Computed values

Formula, Symmetry, Case, Theory, Remark, Result, measured
rock-salt ZrN, Fm-3m, -, PBE, -, average volume per atom 12.2 Å³ per atom, volume = 11.99 Å³/atom (diffraction)
Ga3 Li1, "Pm-3m, #221", -, PBE, -, electronic density of states near the Fermi level (within about 0.2 eV) 0.378 states/eV per atom, -
ordered Mg0.25Zn0.75S0.5Se0.5, "P3m1, #156", -, PET-OMAD-S (machine-learned potential), -, ΔHf -0.86 eV per atom, -
Na1 Nb1 O3, "Pm-3m, #221", -, LAK, doubtful: it includes the strain energy of another functional's geometry, ΔHf -2.66 eV per atom, "Na1 Nb1 O3 (orthorhombic, Pbcm): formation enthalpy = -1287 kJ/mol, or -2.668 eV/atom (298 K)"
Bi1 Mn1 Na1, "P4/nmm, #129", -0.75% biaxial strain in the (110) plane, r2SCAN, -, average volume per atom 26.0 Å³ per atom, -
ordered PbZr0.5Ti0.5O3, "P4mm, #99", -, HSE06, -, theoretical lowest direct bandgap 4.175 eV, -
Ag1 F2 Li1, "R-3m, #166", -2% uniaxial strain along [1-100], PBE, -, electron band mass 1.04 m0, -
Mg1 N2 Sn1, "P3m1, #156", -, r2SCAN, -, Hill-averaged shear modulus GH 62.98 GPa; Young's modulus (Voigt–Reuss–Hill average) 162.1 GPa; elastic modulus C11 230.2 GPa; elastic modulus C12 95.05 GPa; elastic modulus C13 71.61 GPa; elastic modulus C33 206.8 GPa, -
WZrS4, -, sheet, PBE, -, average distance from each atom to its closest neighbor 2.459 Å; thickness excluding van der Waals radii 3.207 Å; a-axis length 3.339 Å; b-axis lattice constant 5.934 Å; average distance from the Zr site to its 6 nearest neighbors 2.566 Å, -
L12 PdAu3, -, -, PBE, -, average volume per atom 17.2 Å³ per atom, -
ordered BaZr0.5Hf0.5O3, "P4/mmm, #123", -, PBE, -, electron band mass 0.49 m0, -
As1 Ca1 Na1 O4, "Pnma, #62", "+4.5% biaxial strain in the (001) plane, other dimensions held", PBE, doubtful, strain-induced change in total energy 23.99 meV/atom, -